Calculated properties

formula	space group	case	theory	remark	result	experiment
hexagonal Laves phase LuOs$_{2}$	-	-	GGA-PBE	-	density of states within about 0.4 eV of the Fermi level 0.897 states/eV per atom	-
BaRuNiAs$_{2}$	I$\bar{4}$m2	neutral vacancy on the barium sublattice (VBa), calculated in a cell of 25 atoms	r²SCAN	-	density of states within about 0.4 eV of the Fermi level 0.658 states/eV per atom	-
Ge$_{3}$Si$_{2}$C	P3m1	gallium incorporated on the silicon sublattice (GaSi) (next to 4 Ge), 1 in every 8 substituted	r²SCAN	-	lattice constant a 3.667 Å; lattice constant c 9.279 Å; mean distance from the doped site to its 4 nearest neighbours 2.349 Å; change in volume per atom 0.008 %	-
Ni3In2Bi2	C2/m	(001) surface, 5.2 Å film	GGA-PBE	-	density of states within about 0.2 eV of the Fermi level 0.602 states/eV per atom	-
geikielite (magnesium metatitanate)	-	-	r²SCAN	-	volume 10.2 Å³ per atom	volume = 10.25 Å³/atom (diffraction)
In3Al2GaN6	P31m	-	GGA-PBEsol	-	volume 13.1 Å³ per atom	-
Si2GeN4	P21/m	(010) surface, 7.4 Å film	revPBE+D3(BJ)	-	electron affinity 4.48 eV	-
Li$_{15}$Si$_{4}$	I$\bar{4}$3d	neutral vacancy on the silicon sublattice (VSi), calculated in a cell of 38 atoms	GGA-PBEsol	doubtful	density of states within about 0.4 eV of the Fermi level 0.193 states/eV per atom	-
HfZrTi4N6	C2/m	neutral Hf-on-Ti antisite (site 1 of 2), 24-atom cell	r2SCAN+SOC	-	density of states within about 0.4 eV of the Fermi level 0.366 states/eV per atom	-
ordered Sn$_{0.5}$Ge$_{0.5}$O$_{2}$	P2/c	hydrogen incorporated on the oxygen sublattice (HO) (next to 1 Ge and 2 Sn), 1 in every 16 substituted	LDA	doubtful: it includes the strain energy of another functional's geometry	substitution energy 4.44 eV	-
Y2Si2O7	-	(110) film, about 11 Å thick, with Se for the outermost O	HSE06@PBE	-	calculated band gap 5.03 eV	-
ZnCu$_{2}$O$_{3}$	Pmmn	-	optB88-vdW	-	density of states within about 0.4 eV of the Fermi level 0.361 states/eV per atom	-
ordered ScSbSeS$_{0.5}$Te$_{1.5}$	-	freestanding sheet	r²SCAN	doubtful	ionization energy 5.56 eV	-
ScAlO3	R3c	-	GGA-PBE	without LO-TO splitting	highest zone-center phonon 678 cm⁻¹	-
Ba2SrHf2TiO9	Cmmm	-	GGA-PBEsol	-	formation energy -3.42 eV per atom	-
Sc2Ni2In	P4/mbm	(100) surface, 3.5 Å film	r²SCAN	doubtful	density of states within about 0.2 eV of the Fermi level 0.739 states/eV per atom	-
zinc-blende silicon carbide	-	arsenic incorporated on the carbon sublattice (AsC), 1 in every 27 substituted	HSE03	doubtful	net spin moment of the cell 0.250 μB; largest spin moment on one atom 0.005 μB	-
LuYO$_{3}$	P2/m	-	vdW-DF	-	hole mass (harmonic mean over directions) 0.913 m_e	-
Ca2Mg2OF6	Pmmn	-	GGA-PBEsol	-	volume 12.3 Å³ per atom	-
AgCu$_{2}$Sn(001) slab	Cmcm	thickness t = 6.6 Å	r²SCAN	-	work function 4.57 eV	-
gallium(III) nitride(11$\bar{2}$0) slab	R$\bar{3}$m	thickness t = 7.9 Å	PET-OMat-S (machine-learned potential)	-	surface energy 1.40 J/m²	-
Zn$_{6}$Se$_{3}$Te$_{2}$S	P1	-	MACE-MPA-0 (machine-learned potential)	-	volume 22.7 Å³ per atom	-
ordered AlP$_{0.5}$Sb$_{0.5}$(11$\bar{2}$0) slab	R3m	thickness t = 12.4 Å	PET-MAD-S 1.6 (machine-learned potential)	-	surface energy 0.61 J/m²	-
BiTeI	P63mc	sheet, 4 layers	r2SCAN+D3(BJ)	-	cleavage energy 0.28 J/m²	-